Calculated properties

r²SCAN predicts that TaMoC2 (space group Imm2, orthorhombic) has a calculated bandgap of 0.00 eV. PBE gives a (1 1 0)-oriented RuIr surface (space group P4/mmm, tetragonal) (t_film = 9.6 Å) a calculated bandgap of 0.00 eV. LDA gives a (11-20)-oriented MgCdZnO3 surface (space group P3m1, trigonal) (t_film = 6.3 Å) a calculated bandgap of 0.88 eV. HSE06 gives YScAlN3 (space group C2/c) a calculated bandgap of 1.65 eV. HSE06@PBE predicts that t-hafnium dioxide has a calculated bandgap of 6.47 eV. When HfO2 (P21/c) is measured, the band gap is 5.9 eV. optB88-vdW gives W2NbMoGe2Si6 (space group Pm) a calculated bandgap of 0.00 eV. LDA predicts that a 2D form of C2As2Te has a calculated bandgap of 0.00 eV. HSE06@PBE gives a (0001)-oriented Na3As-type trirubidium antimonide surface (t_film = 16.7 Å) a calculated bandgap of 0.72 eV. In experiments on bulk Rb3Sb (β, cubic), the band gap is 1.0 eV. HSE06@PBE predicts that vacancy-ordered double perovskite cesium hexachlorostannate(IV) has a calculated bandgap of 3.99 eV. Experiment gives it an optical gap of 4.4 eV (cubic vacancy-ordered perovskite, powder, optical absorption). HSE06@PBE predicts that cubic indium(III) phosphide (space group F-43m, cubic) has a calculated bandgap of 1.37 eV. Experiment gives InP (F-43m) a band gap of 1.35 eV (300 K). PBE0@PBE gives the (10-10) surface of wurtzite ZnTe (space group P63mc) (3.8 Å film) a calculated bandgap of 3.66 eV. As measured, ZnTe (P63mc) has a band gap of 2.3 eV (nanostructure, micro-photoluminescence of single nanowires at room temperature). PBE predicts that a (1 0 0)-oriented LaLuS3 surface (space group P21/m, monoclinic) (t_film = 20.6 Å) has a calculated bandgap of 2.00 eV. r2SCAN+D3(BJ) gives PtSeTe (space group P-3m1) a calculated bandgap of 0.00 eV. HSE06@PBE predicts that the (0001) surface of α-quartz SiO2 (space group P3221) (5.5 Å film) has a calculated bandgap of 5.31 eV. Experiment gives bulk SiO2 (quartz, P3121) a band gap of 9.0 eV (approximate). PBE predicts that ordered Si0.5Sn0.5 (space group F-43m, cubic) has a calculated bandgap of 0.39 eV. optB88-vdW predicts that InGa2Al3As4P2 (space group P1, triclinic) has a calculated bandgap of 1.19 eV. PBEsol predicts that the (110) surface of VPtSi (space group F-43m) (6.1 Å film) has a calculated bandgap of 0.00 eV. r2SCAN+rVV10 predicts that SbOBr (antimonyl bromide) (space group P4/nmm, tetragonal) has a calculated bandgap of 1.75 eV. vdW-DF-cx gives the (110) surface of RuCoSi2 (space group P4/mmm) (6.1 Å film) a calculated bandgap of 0.00 eV. HSE06@PBE gives a 2D form of ordered InSe0.5S0.5 (space group R3m, rhombohedral) (1 ML) a calculated bandgap of 2.51 eV. HSE06@PBE gives a (1 1 1)-oriented cubic lithium sulphide surface (t_film = 13.1 Å) a calculated bandgap of 4.40 eV. PBE gives a (11-20)-oriented ScZnAlO4 surface (space group R3m, rhombohedral) (t_film = 6.4 Å) a calculated bandgap of 3.32 eV. PBE gives a (111)-oriented film of Mo (molybdenum) (~8 Å thick) a calculated bandgap of 0.00 eV. PBE gives a 2D form of rhombohedral germanium monoselenide (1 ML) a calculated bandgap of 2.29 eV. Experiment gives GeSe (Pnma) a band gap of 1.26 eV (nanostructure, 4 layers, diffuse reflectance).